{"formula": "BaCdBiF", "sg": "P4/nmm, #129", "xc": "HSE06", "calculated smallest direct gap [eV]": 0.814}
{"formula": "ScB₂N₃", "sg": "P6₃/m, #176", "case": "with the lattice vectors of AlB₂N₃", "xc": "HSE06", "calculated smallest direct gap [eV]": 3.312, "hole mass (harmonic mean over directions) [m_e]": 1.582}
{"formula": "AgPbOBr", "sg": "P4/nmm, #129", "xc": "DD-RSH-CAM", "calculated smallest direct gap [eV]": 2.000}
{"formula": "In3GaN4", "sg": "P3m1", "xc": "HSE06", "calculated smallest direct gap [eV]": 0.959}
{"formula": "SrPbH₂O₂ClBr", "sg": "P3m1, #156", "case": "+1.6% strain along [112̄0], no Poisson relaxation", "xc": "MS1", "calculated smallest direct gap [eV]": 4.092}
{"formula": "monoclinic BaBiO₃", "sg": "C2/m, #12", "case": "+3% [001] uniaxial strain", "xc": "r²SCAN", "calculated smallest direct gap [eV]": 1.171}
{"formula": "hexagonal SrNiO3", "sg": "P63/mmc", "case": "at 9 GPa", "xc": "HSE06", "calculated smallest direct gap [eV]": 3.192, "median energy of the optical transitions [eV]": 5.587}
{"formula": "HfTiZr2O8", "sg": "C2", "xc": "DD-r2SCANH", "calculated smallest direct gap [eV]": 5.494}
{"formula": "RbAlPH", "sg": "P63mc", "xc": "HSE06", "calculated smallest direct gap [eV]": 3.476, "shear modulus (Hill average) [GPa]": 27.17, "Young's modulus (Hill average) [GPa]": 66.87, "elastic constant C11 [GPa]": 92.31, "elastic constant C12 [GPa]": 32.81, "elastic constant C13 [GPa]": 19.06}
{"formula": "CsHgTlCl₆", "sg": "P312, #149", "case": "+2% [112̄0] uniaxial strain", "xc": "HSEsol", "calculated smallest direct gap [eV]": 3.250}
{"formula": "In₅AlP₄Bi₂", "sg": "P3m1, #156", "case": "with the lattice vectors of In₅AlP₄Sb₂", "xc": "HSE06", "remark": "doubtful: the k-points may have missed a band edge, or a crossing of bands", "calculated smallest direct gap [eV]": 0.155}
{"formula": "CuAl₂S₃I", "sg": "Cm, #8", "case": "+4.5% [100] uniaxial strain", "xc": "AM05", "calculated smallest direct gap [eV]": 1.550}
{"formula": "WS2", "sg": "P-6m2", "xc": "HLE17", "calculated smallest direct gap [eV]": 1.797, "expt.": "WS2 (P63/mmc): smallest direct gap 1.97 eV (spectroscopic ellipsometry)"}
{"formula": "SnPt₂S₃Se₃", "sg": "Cm, #8", "xc": "HSE06", "calculated smallest direct gap [eV]": 1.266}
{"formula": "CsKNb₂O₆", "sg": "Amm2, #38", "xc": "HSE06", "calculated smallest direct gap [eV]": 4.998}
{"formula": "BeSc₂SiN₄", "sg": "I4̄2m, #121", "case": "with the lattice vectors of BeAl₂SiN₄", "xc": "r²SCAN", "calculated smallest direct gap [eV]": 2.623}
{"formula": "YTeS", "sg": "Cm, #8", "xc": "B1WC", "calculated smallest direct gap [eV]": 1.959}
{"formula": "zinc-blende BeS", "sg": "F4̄3m, #216", "case": "-0.75% (111) biaxial strain", "xc": "mBJ", "calculated smallest direct gap [eV]": 6.705}
{"formula": "LaO₂", "sg": "C2/m, #12", "xc": "HSE06", "calculated smallest direct gap [eV]": 5.492}
{"formula": "C10H4Cl2N4Se4", "sg": "P21/c", "case": "on the lattice of C10H4Cl2N4S4", "xc": "vdW-DF2", "calculated smallest direct gap [eV]": 1.362}
{"formula": "PtF₄", "sg": "I4₁md, #109", "case": "+1.5% [110] uniaxial strain", "xc": "BEEF-vdW", "calculated smallest direct gap [eV]": 1.426}
{"formula": "BaSiO₃", "sg": "Pm3̄m, #221", "case": "with the lattice vectors of SrSiO₃", "xc": "HSE06", "calculated smallest direct gap [eV]": 4.605, "hole mass (harmonic mean over directions) [m_e]": 0.654}
{"formula": "WSe₂", "sg": "P6̄m2, #187", "case": "at a pressure of 1.5 GPa", "xc": "MS-PBEl", "calculated smallest direct gap [eV]": 1.558, "expt.": "WSe2 (2H, P63/mmc) at ambient pressure: smallest direct gap 1.73 eV"}
{"formula": "cinnabar (HgS)", "case": "at a pressure of 2 GPa", "xc": "HSE06+D3", "remark": "doubtful: two programs disagree under rev-vdW-DF2", "calculated smallest direct gap [eV]": 2.135, "hole mass (harmonic mean over directions) [m_e]": 0.971, "expt.": "HgS (α (cinnabar, hexagonal), P3121) at ambient pressure: band gap 2.0 eV"}